1. MoRu2Zn (Fm-3m), at 10 GPa: r²SCAN mean density of states in a window of roughly ±0.2 eV centred on EF 0.199 states/eV per atom, average band velocity magnitude at EF 5.136 10⁵ m/s
2. LaCuNiGe₂ (I4̄m2): r²SCAN ρ(300 K) 16.6 uOhm cm
3. Hg₂SiS₄ (I4̄2m): SevenNet-0+D3(BJ) (machine-learned potential) V/N 24.0 Å^3/atom
4. monoclinic SiAs, pressure: 1.5 GPa: LDA V/N 20.5 Å^3/atom
5. KInW₂O₈ (P3̄m1): PET-OMat-S (machine-learned potential) V/N 19.1 Å^3/atom; vs measured: KInW2O8 (P-3c1): volume = 17.56 Å³/atom (diffraction)
6. Y₂Ru₃Pt (R3̄m): PBEsol K0 186 GPa
7. BaYPd2P2 (P-3m1): PBEsol (remark: without LO-TO splitting) highest Γ-point phonon frequency 309 cm⁻¹
8. Ga2STe2 (Cm): PBEsol static dielectric constant 13.1
9. Sc2IrAg (Fm-3m): PET-OMat-S (machine-learned potential) formation energy from the elements -0.67 eV per atom
10. ordered Hf₀.₅Ti₀.₅PdW (Imm2), [010] axis strained uniaxially by +2.25%: HSE06 theoretical bandgap energy 0.00 eV
11. SrYZn (I4/mmm): HSE06 frequency of the lowest Γ-point optical mode (negative values denote imaginary frequencies) 58.47 cm⁻¹
12. ordered In₀.₅Al₀.₅BP₂ (Pm): HSE12s theoretical bandgap energy 0.71 eV
13. MgAg₂SnTe₄ (P4̄2m): SevenNet-l3i5 (machine-learned potential) V/N 34.5 Å^3/atom
14. Cs₃Ag₂Cl₂Br₃ (I4/mmm), [110] axis strained uniaxially by -2%: PBEsol (remark: without LO-TO splitting) highest Γ-point phonon frequency 208 cm⁻¹
15. Au₃VS₃Se (R3m): MACE-MPA-0 (machine-learned potential) formation energy from the elements -0.24 eV per atom
16. Sc₂InTe (R3m), in the Sc₂InSe lattice: mBEEF (remark: doubtful) average band velocity magnitude at EF 3.060 10⁵ m/s